Simulation summary

| compound | symmetry | case | functional | remark | result | experiment |
|---|---|---|---|---|---|---|
| ordered In0.4Ga0.6P | I-4m2 | - | GFN1-xTB (tight binding) | - | volume 23.7 Å³ per atom | - |
| PbHgSe2 | - | isolated sheet, biaxial strain ε∥ = +0.75% | GLLB-SC | doubtful | reciprocal of the direction-averaged inverse hole effective mass 0.110 m_e | - |
| rock-salt ScN | Fm-3m | -1.2% uniaxial strain along [110] | RPBE | - | DOS within ~0.2 eV of EF 0.017 states/eV per atom; energy relative to the unstrained structure 2.031 meV atom⁻¹; uniaxial stress σ (positive in tension) -4.439 GPa | - |
| Hf2Mo2CN3 | R-3m | - | PET-MAD-S 1.6 (machine-learned potential) | - | C44 153.9 GPa; Poisson's ratio νH in the Hill approximation 0.262; longitudinal acoustic velocity (polycrystalline average) 6.231 km s⁻¹; transverse acoustic velocity vT in polycrystalline form 3.538 km s⁻¹; Debye temperature (elastic) 523.7 K | - |
| ordered ZnS0.75Te0.25 | Cm | - | revPBE | - | conduction-band effective mass 0.15 m_e | - |
| ScAlAs2 | P4/mmm | - | LDA | doubtful | DOS within ~0.2 eV of EF 0.212 states/eV per atom | - |
| NbO | Pm-3m | - | AM05 | - | Poisson's ratio νH in the Hill approximation 0.248; longitudinal acoustic velocity (polycrystalline average) 8.059 km s⁻¹; transverse acoustic velocity vT in polycrystalline form 4.667 km s⁻¹; Debye temperature (elastic) 668.3 K | Debye temperature = 657 K (ordered defect NaCl, calorimetric, extrapolated to 0 K) |
| HfVN2 | Pmmm | -0.75% biaxial strain in the (001) plane | SevenNet-0 (machine-learned potential) | - | energy relative to the unstrained structure 2.007 meV atom⁻¹; mean in-plane stress σ∥ (positive = tensile) -4.181 GPa | - |
| ordered Mg0.25Zn0.75O | P3m1 | (0001)-plane biaxial strain: -0.8% | PBEsol | - | reciprocal of the direction-averaged inverse hole effective mass 0.629 m_e; energy relative to the unstrained structure 1.086 meV atom⁻¹; mean in-plane stress σ∥ (positive = tensile) -1.711 GPa | - |
| antifluorite Li2S | - | - | RPBE | - | volume 16.2 Å³ per atom | volume = 15.62 Å³/atom (diffraction) |
| Pb2ZrTiO6 | P4mm | (001)-plane biaxial strain: -1% | HSE06 | - | theoretical direct band gap 3.598 eV | - |
| Cr2CN | R-3m | no spin | PBEsol | - | DOS within ~0.2 eV of EF 1.400 states/eV per atom; Fermi velocity averaged over the Fermi surface 2.145 10⁵ m/s | - |
| YGa3 | Pm-3m | - | rSCAN | doubtful | Fermi velocity averaged over the Fermi surface 6.902 10⁵ m/s | - |
| AuNi3 | Pmmm | - | LDA | - | DOS within ~0.2 eV of EF 1.517 states/eV per atom; Fermi velocity averaged over the Fermi surface 2.008 10⁵ m/s; spin polarization P close to the Fermi level -72.30 %; largest atomic spin magnetic moment 0.542 μB | - |
| hexagonal close-packed Re | - | - | WC | - | DOS within ~0.2 eV of EF 0.791 states/eV per atom | - |
| SrF2 | Pnma | - | PBEsol | - | reciprocal of the direction-averaged inverse hole effective mass 2.040 m_e | - |
| MgCdZn2O4 | P4mm | - | LDA | - | DOS within ~0.2 eV of EF 0.048 states/eV per atom | - |
| AlInO3 | R3c | - | SevenNet-l3i5 (machine-learned potential) | - | wavenumber of the lowest-lying optical phonon at the Brillouin zone centre (negative if imaginary) 145.2 cm⁻¹ | - |
| ordered InP0.6As0.4 | R3m | under uniaxial strain of +1% in the [0001] direction | SevenNet-0 (machine-learned potential) | - | volume 27.7 Å³ per atom | - |
| Nb2Mo2CN3 | P2/m | +2% uniaxial strain along [010] | SevenNet-0 (machine-learned potential) | - | energy relative to the unstrained structure 2.302 meV atom⁻¹; uniaxial stress σ (positive in tension) 3.390 GPa | - |
| Ge-I | - | - | optB88-vdW | without LO-TO splitting | highest optical phonon frequency at Γ 258 cm⁻¹ | highest zone-centre phonon = 300.6 cm⁻¹ (diamond, Raman) |
| Pr2NiAs2 | P63/mmc | - | PBE | - | formation enthalpy -1.20 eV per atom | - |
| Ti3VB4 | Pm | (001)-plane biaxial strain: +2% | PBE | - | volume 10.6 Å³ per atom | - |
| La2FeAlO6 | R-3 | (0001)-plane biaxial strain: -1.6% | PBE | doubtful: so small a gap may close between the k-points | theoretical energy band gap 0.10 eV | - |
| AlPO4 | I-4 | biaxially strained by -2.25% in the (001) plane, cell otherwise fixed | LDA | - | energy relative to the unstrained structure 1.645 meV atom⁻¹; mean in-plane stress σ∥ (positive = tensile) -0.869 GPa | - |
| ZnHgTe2 | R3m | -2% biaxial strain in the (0001) plane | r2SCAN+SOC | - | energy relative to the unstrained structure 6.681 meV atom⁻¹; mean in-plane stress σ∥ (positive = tensile) -1.725 GPa | - |
| Hf2TaNbC4 | C2/m | (001)-plane biaxial strain: -3% | PBEsol | - | volume 11.0 Å³ per atom | - |
| ordered Ge0.25Si0.75O2 | C2/m | - | LDA | - | minimum first-shell coordination distance d_min of Si 1.756 Å; longest Si–X distance (X = first-shell neighbor) 1.827 Å | - |
| ordered Ti0.5Zr0.5S2 | R-3m | at 10 GPa | r²SCAN | - | theoretical energy band gap 0.00 eV | - |
| Li2SbNbO6 | R-3 | - | PBEsol | - | theoretical direct band gap 3.341 eV | - |
| WTi2VSi4 | Pmm2 | (001)-plane biaxial strain: -1.5% | PBE | - | longest Si–X distance (X = first-shell neighbor) 3.077 Å; out-of-plane strain normal to (001) 1.888 % | - |
| CsTaS3 | P6_3mc | (0001)-plane biaxial strain: +2% | GLLB-SC | - | theoretical energy band gap 1.28 eV | - |